With PBEsol on HSE06 bands with spin–orbit coupling, we obtain for wurtzite boron monophosphide (at 2 GPa) (remark: doubtful) an electron mobility (directional average, 300 K) of 3420 cm2/V·s, a basal-plane component of the electron mobility tensor at 300 K of 2739 cm2/V·s, a μn (∥ c, T = 300 K) of 4783 cm2/V·s, an isotropically averaged hole mobility (T = 300 K) of 1949 cm2/V·s and a hole mobility perpendicular to the c axis at 300 K of 2097 cm2/V·s. When BP (F-43m) is measured, the hole mobility is 500 cm²/(V s) (1e+18 carriers per cm³, 295 K). When BP (F-43m) at ambient pressure is measured, the electron mobility is 120 cm²/(V s) (300 K, drift mobility, purest material). When BP (sphalerite, low-temperature, F-43m) at ambient pressure is measured, the hole mobility is 70 cm²/(V s) (298 K). When BP (zincblende, F-43m) at ambient pressure is measured, the electron mobility is 40 cm²/(V s) (300 K, approximate).

Calculations on cubic BAs (F-43m) (-1.2% biaxial strain in the (110) plane) with PBEsol on HSE06 bands with spin–orbit coupling yield an electron mobility (directional average, 300 K) of 1466 cm2/V·s, an average electron mobility in the strained plane at 300 K of 1005 cm2/V·s, a μe,⊥(300 K) along the strain-plane normal of 2386 cm2/V·s, an isotropically averaged hole mobility (T = 300 K) of 3611 cm2/V·s, an average hole mobility in the strained plane at 300 K of 4400 cm2/V·s and a 300 K hole mobility in the direction normal to the strained plane of 2031 cm2/V·s.